DFT results

According to r2SCAN, BiGaO$_4$ in P2/c (no spin) has a computed E$_g$ of 0.20 eV.
According to r2SCAN, spinel MgSc$_2$Se$_4$ has a hydrogenic donor binding energy of 39.9 meV, an orbit radius of a donor electron in the hydrogenic model of 12.3 angstrom and a static relative permittivity ε$_r$ screening a point charge of 14.6.
At the an optimally tuned hybrid (PBE-based, with a spin-orbit correction) level, Zn2OSe in I-42d shows a computed optimally tuned hybrid-functional separation between the lowest direct gap and the fundamental gap of 0.02 eV.
At the r2SCAN level, Fe$_2$VSi in Ama2 shows a ρ$_{calc}$ of 6.72 g/cm³, a decomposition energy ΔE$_d$ (compound minus competing phases) of 126 meV per atom, a cohesive energy (E$_{coh}$) of 4.90 eV/atom and a N(E$_F$) of 0.79 per eV per atom.
According to r2SCAN, Sr3Ir8PbGe6Si2 in P4mm has an average volume per atom of 18.6 Å3/atom.
According to r2SCAN, the (110) facet of NaSn$_2$I$_4$Br in Cmcm has an E$_{vac}$ − E$_{VBM}$ of 5.85 eV.
According to PBEsol, TmV$_{17}$B$_{36}$ in P6/mmm has an average volume per atom of 7.8 Å3/atom.
At the r2SCAN level, MnCo2Sn3 in Cmmm shows a compression modulus of 98 GPa.
At the r2SCAN level, MnFe2Si3 in Cmmm shows a compression modulus of 261 GPa.
At the RPBE level, the (010) surface of AgBi3 in Imm2 shows an adsorption energy of COOH calculated with the RPBE functional of 0.29 eV, an adsorption energy of HCOO calculated with the RPBE functional of -0.11 eV and a ΔE_COOH* − ΔE_HCOO* calculated with RPBE of 0.40 eV.
At the PBEsol level, Zr2CuZn2Al in C2/m shows a compression modulus of 124 GPa.
At the HSE06 level, Ba3CrNb32O56 in Pm shows a computed E$_g$ of 0.83 eV.
According to r2SCAN, SrAlGeH in P3m1 has a compression modulus of 54 GPa.
According to HSE06, π-GeS in P213 has a computed minimum direct energy gap of 1.99 eV and a computed fundamental gap including spin–orbit effects of 1.98 eV. Measurements on GeS (Pnma) find a smallest direct gap of 1.6 eV (single crystal, room-temperature absorption). Measurements on GeS (orthorhombic) find a band gap of 1.6 eV (indirect).
At the r²SCAN+rVV10 level, Cu3Ga in P63/mmc shows a shear modulus G of 54 GPa and a Young's modulus (Y) of 146 GPa.
At the r²SCAN+D4 level, Sb$_7$P in R3m shows a formation energy from the elements of 0.06 eV/atom.